PdNiSi2 (space group Pmn21), +2% uniaxial strain along [001] by r2SCAN -> theoretical band gap Eg 0.00 eV
NbS2I2, 2D slab by r2SCAN -> valence band maximum below the vacuum level 5.76 eV
trigonal MgCdPI (space group P3m1, No. 156) by PBE+D3(BJ) -> E_form -0.49 eV atom⁻¹
rhombohedral HgZnTe2 (space group R3m, No. 160) by PBE -> min. optical phonon freq. at Γ (imag. as negative) 28.10 1/cm
beta′-AgZn by PBEsol (remark: doubtful) -> Hill shear modulus 26.99 GPa, Young's modulus (Voigt–Reuss–Hill average) 75.16 GPa, elastic modulus C11 123.3 GPa, ν (Hill average) 0.392; vs experimental value: C11 101.9 GPa (ultrasonic pulse-echo data of Matsuo 1980)
monoclinic Au2InGaO4 (space group C2/m, No. 12) by PET-MAD-S 1.6 (machine-learned potential) -> mean atomic volume 13.4 A^3/atom
monoclinic Cr4Sn2O9F2 (space group C2/m, No. 12) by r2SCAN -> maximum spin magnetic moment on a single atom 2.580 μB
HfSn3S8 (space group I-42m) by PBE -> mean atomic volume 22.2 A^3/atom